Calculated properties

[EAM (force field)] CoPdNi4 in P2/m: atomic volume = 12 A^3/atom
[r2SCAN+D3(BJ)] 1T-tantalum diselenide, +2% axial strain in the [1-100] direction: atomic volume = 22 A^3/atom [lab value: unstrained TaSe2 (P63/mmc): volume 21.67 Å³/atom (diffraction)]